Within r2SCAN+rVV10, Ni3Sn-type La3Al (space group P63/mmc) is found to have a formation energy of -0.27 eV/atom. Experimentally, BaO3Ti (P4mm) has a formation enthalpy of -1659.8 kJ/mol (298 K). Within r2SCAN, orthorhombic BaO3Ti (space group C222_1) is found to have a formation energy of -3.38 eV/atom. tetragonal BaPbS2 (space group P4/mmm) was studied in r2SCAN+rVV10, averaged at 300 K, where its mean hole mass equals 0.25 mₑ. Within r2SCAN, rhombohedral Br3ClF2Rb2 (space group R3m) is found to have a formation energy of -1.46 eV/atom. Within r2SCAN, cubic Cu4MgYb (space group F-43m) is found to have a net magnetic moment of 0.00 μB/atom. Within optB88-vdW, hexagonal NbTe2Tl (space group P-6m2) is found to have a volume of 30.6 Å³/atom. Within r2SCAN+rVV10, orthorhombic InK2Sb2 (space group Cmcm) is found to have a volume of 37.7 Å³/atom. Within r2SCAN, tetragonal GeO4Zr (space group I4_1/amd) is found to have an energy given off in reacting with ice of 0.00 eV per molecule. RhTe3 (space group C2/m) was studied in r2SCAN+D4, where its density equals 7.45 g/cm³, its energy above competing phases equals 40 meV/atom and its states at Fermi level equals 0.36 per eV per atom. Within linear response in PBEsol, hexagonal AcAl2Ir3 (space group P6/mmm) is found to have an electron-phonon coupling λ of 0.88. Within r2SCAN, tetragonal Hg2PbPd5 (space group P4/mmm) is found to have a volume of 17.2 Å³/atom. Within anisotropic Eliashberg theory in PBEsol, Hf6CoBi2 (space group P-62m) is found to have a superconducting temperature by anisotropic Eliashberg theory of 0.5 K. Within HSE06, orthorhombic LuP2Rb3 (space group Ibam) is found to have a calculated least direct gap of 1.46 eV. Within HSE06, tetragonal NaO2Sc (space group I4_1/amd) is found to have a calculated band gap of 5.32 eV. orthorhombic Mg2S4Ti (space group Cmmm) was studied in r2SCAN with independent particles and r2SCAN's gap, where its electronic permittivity by independent particles equals 8.78 and its spread of the onset of absorption between polarisations equals 0.38 eV. Within r2SCAN, rhombohedral AcB3S6 (space group R3) is found to have a density of 4.39 g/cm³, an energy above competing phases of -9 meV/atom and a cohesive energy of 5.04 eV/atom. Within PBE, orthorhombic Be2Fe2LuMn (space group Cmmm) is found to have a formation energy of -0.09 eV/atom. As measured, BiISe (Pnma) has a smallest direct gap of 1.39 eV (film, room-temperature photoluminescence peak). Within r2SCAN+rVV10, orthorhombic BiISe (space group Pnma) is found to have a calculated least direct gap of 1.83 eV. monoclinic Ag2Te3 (space group C2) was studied in r2SCAN+rVV10, where its static dielectric constant equals 25.0. Nb2Se (space group P4/nmm) was studied in r2SCAN+rVV10, where its share of sunlight that a flat surface absorbs equals 44 %, its plasmonic quality −ε1/ε2 at 633 nm equals 0.00 and its reflectance at 633 nm equals 52 %. Within r2SCAN+rVV10, monoclinic AlBa2LiS4 (space group P2_1/m) is found to have a volume of 24.6 Å³/atom. orthorhombic IInS (space group Pmmn) was studied in r2SCAN+rVV10, where its mean hole mass within the layers equals 0.45 mₑ. hexagonal O3TiZn was studied in r2SCAN, where its net magnetic moment equals 0.00 μB/atom. hexagonal O2TlY (space group P6_3/mmc) was studied in a calculation of effective masses (r2SCAN on HSE06's structure, without spin-orbit coupling), where its hole mass in the lightest direction equals 0.35 mₑ, its hole mass in the heaviest direction equals 2.24 mₑ, its holes' distance to the next band at their edge equals 0.81 eV, its electrons' least distance to the next band, among the states near their edge equals 0.00 eV, its holes' least distance to the next band, among the states near their edge equals 0.65 eV and its distance from the electrons' edge to the other spin's equals 0.00 eV. In experiments on Hg2O4S (P2/c), the volume is 16.59 Å³/atom (295 K, diffraction). triclinic Hg2O4S (space group P1) was studied in r2SCAN+rVV10, where its volume equals 16.3 Å³/atom. Within r2SCAN, monoclinic CsPbPd (space group P2_1/m) is found to have a phonon-limited resistivity at 300 K of 62.3 μΩ cm. Within HSE06, cubic F6Fr2Si (space group Fm-3m) is found to have an electronic permittivity of 1.96, a lowest optical vibration at Γ of 44 cm⁻¹ and a highest vibration at Γ, with the longitudinal shift of 770 cm⁻¹. Li2TbIn (space group Fm-3m) was studied in PBEsol (remark: 4f moments left out), where its net magnetic moment equals 0.00 μB/atom. Within r2SCAN+rVV10, monoclinic ClScTe (space group C2/m) is found to have a calculated band gap of 1.27 eV. Within r2SCAN+rVV10, BaBeB2O5 (space group C2) is found to have a lowest optical vibration of 109 cm⁻¹, a highest vibration at Γ, with the longitudinal shift of 1504 cm⁻¹ and a total width of the hyperbolic ranges of 506 cm⁻¹. Within HSE06, orthorhombic CsNaPdSb2 (space group Cmcm) is found to have a calculated least direct gap of 1.08 eV. Within PBEsol, for the best-conducting or the mean polarisation, orthorhombic CRu2SiY (space group Cmcm) (wavelength: 633, thickness: 10) (remark: above a zero of ε1 at 1.33 eV that is too damped to count) is found to have an energy of the lowest plasmon for the best-conducting or the mean polarisation of 18.28 eV.